Computed values

With optB88-vdW, we obtain for ZrTe in P-6m2 a volume of 24.4 Å3/atom. Experiment gives it a volume of 23.68 Å³/atom (diffraction).
Calculations on Zn3Hg3CdTe7 in R3m (+1.2% biaxial strain in the (0001) plane) with HSE yield a calculated lowest direct bandgap of 0.747 eV.
With HSE, we obtain for PbCaK2Cl6 in Fm-3m a volume of 33.8 Å3/atom.
Calculations on TaNbGe in I4/mmm with r²SCAN yield a volume of 17.3 Å3/atom.
With GGA-PBEsol, we obtain for GaCoMn in I4mm a softest optical mode frequency at q = 0 (negative if unstable) of 203.3 cm^-1.
Calculations on NbWZr2S8 in P3m1 with GGA-PBEsol yield a D(E) averaged from about 0.4 eV below to about 0.4 eV above E_F of 0.361 states/eV per atom.
Calculations on MoWO6 in P4mm (-2.4% uniaxial strain along [110], other dimensions held) with GGA-PBEsol yield a uniaxial tensile stress (negative in compression) of -13.04 GPa.
With GGA-PBEsol, we obtain for CdZn4SeTe4 in Imm2 a compression modulus of 51 GPa.
With r²SCAN, we obtain for RbGeO in I4/mmm (at 1 GPa) a change in cell volume of -4.444 %.
With r2SCAN+rVV10, we obtain for IrNiCuAl in P4mm a calculated bandgap of 0.00 eV.
Calculations on Mo2W3Ta2 in R-3m (-1% biaxial strain in the (0001) plane) with HSE12s yield a D(E) averaged from about 0.2 eV below to about 0.2 eV above E_F of 0.282 states/eV per atom, an E_strained − E_unstrained of 4.229 meV atom⁻¹ and a mean in-plane stress σ_∥ (positive = tensile) of -4.257 GPa.
With PET-MAD-S 1.6 (machine-learned potential), we obtain for sulvanite NbCu3S4 in P-43m an E_f of -0.74 eV/atom.